Computed values

Task: estimate the r2SCAN meta-GGA result for ZrGe₃ (zirconium germanide) (space group Cmcm).
Answer: volume 18.4 Å³/atom

Task: estimate the r2SCAN meta-GGA result for RbAuF4 (space group P4/mmm) (at 2.5 GPa).
Answer: volume 18.4 Å³/atom
Experimentally, RbAuF4 (I4/mcm) at ambient pressure has a volume of 18.86 Å³/atom (diffraction).

Task: estimate the rigid-ion Morse (force field) result for BaZnO₂ (barium zinc oxide) (space group P3₁21) (-1% uniaxial strain parallel to [0001]).
Answer: volume 17.0 Å³/atom
Measurements on unstrained BaZnO2 (P3121) find a volume of 17.00 Å³/atom (diffraction).

Q: What does DFT (PBEsol) give for BaSr₂MgBi₂O (space group I4mm)?
A: The volume is 30.9 Å³/atom.

Q: What does r²SCAN+SOC give for Sc2Rh4Au2B (space group I4/mmm)?
A: The volume is 14.8 Å³/atom.

Q: What does PET-MAD-S 1.6 (machine-learned potential) give for cubic HgTe (space group F-43m) (-1% isotropic strain within the (110) plane)?
A: The volume is 35.3 Å³/atom.
In experiments on unstrained HgTe (F-43m), the volume is 34.01 Å³/atom (diffraction).

Task: estimate the DFT (PBEsol) result for NaAuSe2 (space group C2/m).
Answer: volume 25.8 Å³/atom
Measurements on NaAuSe2 (P21/c) find a volume of 23.74 Å³/atom (diffraction).

Task: estimate the r2SCAN meta-GGA result for ordered TiIn₀.₈Ga₀.₂ (space group P4/mmm) (+3% uniaxial strain parallel to [110]).
Answer: volume 18.5 Å³/atom

Task: estimate the r2SCAN meta-GGA result for CsLaS2 (space group R-3m) (+1.6% biaxial strain in the (11-20) plane).
Answer: volume 33.6 Å³/atom

Q: What does DFT-LDA give for In₂NbVO₈ (indium niobium vanadium oxide) (space group P2)?
A: The volume is 11.2 Å³/atom.

Task: estimate the MACE-MPA-0 (machine-learned potential) result for Co₃PtAl₄ intermetallic (space group Im-3m).
Answer: volume 12.4 Å³/atom

Task: estimate the optPBE-vdW result for Rh₃Cu₂ intermetallic (space group R-3m).
Answer: volume 13.5 Å³/atom

Task: estimate the DFT (PBEsol) result for TiCr₂NbO₈ (titanium chromium niobium oxide) (space group C222) (3 GPa).
Answer: volume 11.1 Å³/atom

Q: What does mBEEF give for NbW₄PtAl₂ intermetallic (space group Pm)?
A: The volume is 15.3 Å³/atom.

Task: estimate the r2SCAN meta-GGA result for CaIn₂I₄ (calcium indium iodide) (space group C2/m).
Answer: volume 41.9 Å³/atom

Q: What does TPSS give for TaMoNiAl intermetallic (space group F-43m) (+1.5% uniaxial strain parallel to [001])?
A: The volume is 14.8 Å³/atom.

Q: What does DFT (PBEsol) give for YRu₃AlSn intermetallic (space group P6₃/mmc) (+3.6% isotropic strain within the (0001) plane)?
A: The volume is 18.7 Å³/atom.

Q: What does HSE06 hybrid DFT give for LiY₂Cu₂ intermetallic (space group P4/mbm) (8 GPa)?
A: The volume is 19.3 Å³/atom.

Task: estimate the HSE06 hybrid DFT result for GaAl₅P₅As (space group P3m1) (-3.6% isotropic strain within the (0001) plane).
Answer: volume 19.7 Å³/atom

Q: What does PET-OMat-S+D3(BJ) (machine-learned potential) give for Hf₂Sn₃S₄Se₆ (space group P3m1) (-0.75% isotropic strain within the (0001) plane)?
A: The volume is 23.8 Å³/atom.

Q: What does MACE-MPA-0 (machine-learned potential) give for Sr₂LuNbO₆ (strontium lutetium niobium oxide) (space group C2/m)?
A: The volume is 14.2 Å³/atom.

Task: estimate the DFT (PBEsol) result for Na₄CuI₅ (sodium copper iodide) (space group R-3m).
Answer: volume 30.1 Å³/atom

Task: estimate the EAM (force field) result for PtCoCu₆ intermetallic (space group P4/mmm) (+0.8% isotropic strain within the (001) plane).
Answer: volume 11.7 Å³/atom

Q: What does SevenNet-0 (machine-learned potential) give for Na₂Bi₂O₂SSe (space group Cm)?
A: The volume is 19.8 Å³/atom.